1. I3 Te1 (space group Cm, #8): HSE06+D3 min. optical phonon freq. at Γ (imag. as negative) 10.20 cm-1
2. Ag4 Au1 Ni1 (space group P4/mmm, #123), on the lattice of Rh4NiAu: DFT (r2SCAN) min. optical phonon freq. at Γ (imag. as negative) 70.94 cm-1
3. Hf1 Sn1 Ti1 Zr1 (space group P4mm, #99): DFT (PBEsol) min. optical phonon freq. at Γ (imag. as negative) 129.8 cm-1
4. Ir1 Ti3 (space group Cmcm, #63): DFT (PBEsol) min. optical phonon freq. at Γ (imag. as negative) 118.1 cm-1, electron-phonon mass enhancement parameter λ 0.474, conduction-electron mean free path at 300 K 4.440 nm; vs lab value: Ir1 Ti3 (Pm-3n): electron–phonon coupling constant = 0.65 (polycrystal, by McMillan's formula, inverted McMillan formula from Tc and the Debye temperature)
5. Cs1 Pb1 Sb1 (space group R3m, #160): PET-OMat-S (machine-learned potential) min. optical phonon freq. at Γ (imag. as negative) 46.00 cm-1, direction-averaged lattice contribution to the thermal conductivity at 300 K 0.674 W/(m K), in-plane (⊥ c) lattice thermal conductivity at 300 K 0.699 W/(m K), κL,c(300 K) 0.624 W/(m K), Tr(κL)/3 at 300 K with zero isotopic mass variance 0.675 W/(m K)
6. BaCa (space group Cmmm), on the lattice of BaSr: hybrid DFT (HSE06) min. optical phonon freq. at Γ (imag. as negative) 40.30 cm-1
7. silicon carbide (space group P3m1, #156), +1.5% biaxial strain in the (11-20) plane: Tersoff (force field) min. optical phonon freq. at Γ (imag. as negative) 192.1 cm-1
8. Br1 C3 N1 (space group P21/m, #11), on the lattice of C3ClN: HSE06+D3 min. optical phonon freq. at Γ (imag. as negative) 12.57 cm-1
9. C1 Si7 Sn2 (space group R3m, #160), +1.5% biaxial strain in the (0001) plane, other dimensions held: DFT (r2SCAN) min. optical phonon freq. at Γ (imag. as negative) 54.09 cm-1
10. Ca1 Cu1 Ga1 Y1 (space group F-43m, #216): HSEsol min. optical phonon freq. at Γ (imag. as negative) 72.12 cm-1
11. Cs2 Hg1 P2 Rb2 (space group R-3m, #166): PET-MAD-S 1.6+D3(BJ) (machine-learned potential) min. optical phonon freq. at Γ (imag. as negative) 39.67 cm-1, direction-averaged lattice contribution to the thermal conductivity at 300 K 0.687 W/(m K), in-plane (⊥ c) lattice thermal conductivity at 300 K 0.717 W/(m K), κL,c(300 K) 0.626 W/(m K), Tr(κL)/3 at 300 K with zero isotopic mass variance 0.688 W/(m K)
12. Mg1 O2 Sr1 (space group P3121, #152): r2SCAN+D3(BJ)-ATM min. optical phonon freq. at Γ (imag. as negative) 63.89 cm-1, average electronic part of the relative permittivity 3.130, long-wavelength refractive index n∞ averaged over polarisation directions 1.769, optical anisotropy Δn (ne − no) 0.009
13. Al1 Cl6 In1 (space group C2, #5), +0.5% biaxial strain in the (001) plane: rVV10 min. optical phonon freq. at Γ (imag. as negative) 75.91 cm-1
14. Ag1 Au3 Cu2 (space group P4/mmm, #123): DFT (PBEsol) min. optical phonon freq. at Γ (imag. as negative) 54.01 cm-1, phonon-limited basal-plane resistivity at 300 K 2.775 uOhm cm, 300 K lattice-scattering resistivity along c 3.349 uOhm cm, electron-phonon mass enhancement parameter λ 0.177, conduction-electron mean free path at 300 K 31.95 nm
15. Ag1 Au2 Ru1 (space group I-4m2, #119): DFT (PBEsol) min. optical phonon freq. at Γ (imag. as negative) 116.7 cm-1
16. ZrTe2 (space group R-3m): rVV10 min. optical phonon freq. at Γ (imag. as negative) 15.57 cm-1
17. At1 Cl1 H8 N2 (space group F-43m, #216): DFT (r2SCAN) min. optical phonon freq. at Γ (imag. as negative) 69.06 cm-1, average electronic part of the relative permittivity 3.124, long-wavelength refractive index n∞ averaged over polarisation directions 1.767, optical anisotropy Δn (ne − no) 0.000
18. CsIn3Br4 (space group Cmmm): DFT (PBEsol) min. optical phonon freq. at Γ (imag. as negative) -44.28 cm-1, average electronic part of the relative permittivity 5.103, long-wavelength refractive index n∞ averaged over polarisation directions 2.259
19. As4 Ga1 In4 Sb1 (space group R3m, #160): DFT (r2SCAN) min. optical phonon freq. at Γ (imag. as negative) 28.99 cm-1
20. Si5Sn (space group I-4m2): GFN1-xTB (tight binding) min. optical phonon freq. at Γ (imag. as negative) 67.57 cm-1
21. Ge1 Pd1 S4 (space group P2/m, #10), at 8 GPa: vdW-DF-C09 min. optical phonon freq. at Γ (imag. as negative) 121.1 cm-1
22. In2Al2NP3 (space group Pmm2), -3% uniaxial strain along [010]: DFT (r2SCAN) min. optical phonon freq. at Γ (imag. as negative) 67.02 cm-1
23. H1 In1 Rb1 Sb1 (space group P3m1, #156): r2SCAN+D3(BJ) min. optical phonon freq. at Γ (imag. as negative) 69.35 cm-1
24. C1 Hf2 N1 Ta2 (space group Cmmm, #65): PET-OMAD-S (machine-learned potential) min. optical phonon freq. at Γ (imag. as negative) 73.92 cm-1
25. In1 Ni1 Sc2 (space group P4/mmm, #123): MACE-MPA-0 (machine-learned potential) min. optical phonon freq. at Γ (imag. as negative) 94.87 cm-1
26. S7 Se1 Sn2 Ta2 (space group P3m1, #156): rVV10 min. optical phonon freq. at Γ (imag. as negative) 17.73 cm-1
27. Cs2 H6 Ir1 K1 (space group Fm-3m, #225): DFT (r2SCAN) min. optical phonon freq. at Γ (imag. as negative) 69.58 cm-1
28. Ba1 In2 O4 (space group I41/amd, #141), on the lattice of BaAu2O4: DFT (PBEsol) min. optical phonon freq. at Γ (imag. as negative) 83.34 cm-1, average electronic part of the relative permittivity 4.432, long-wavelength refractive index n∞ averaged over polarisation directions 2.105, optical anisotropy Δn (ne − no) 0.048
29. Bi1 In4 Sb3 (space group P-43m, #215), +4.5% biaxial strain in the (001) plane: DFT (PBEsol) min. optical phonon freq. at Γ (imag. as negative) 31.15 cm-1
30. rhombohedral lanthanum aluminate (space group R-3c, #167): SG4 min. optical phonon freq. at Γ (imag. as negative) 22.58 cm-1, average electronic part of the relative permittivity 4.784, long-wavelength refractive index n∞ averaged over polarisation directions 2.187, optical anisotropy Δn (ne − no) -0.018; vs lab value: electronic permittivity = 4.51 (perovskite, single crystal, FTIR reflectivity with factorized TO-LO fit), refractive index = 2 (at 1240 nm, spectroscopic ellipsometry)
31. Cs3LaLu2S6 (space group Cm): PET-OMat-S (machine-learned potential) min. optical phonon freq. at Γ (imag. as negative) 49.08 cm-1
32. Se3 Sr2 (space group I41md, #109), at 3 GPa: DFT (PBEsol) min. optical phonon freq. at Γ (imag. as negative) 28.24 cm-1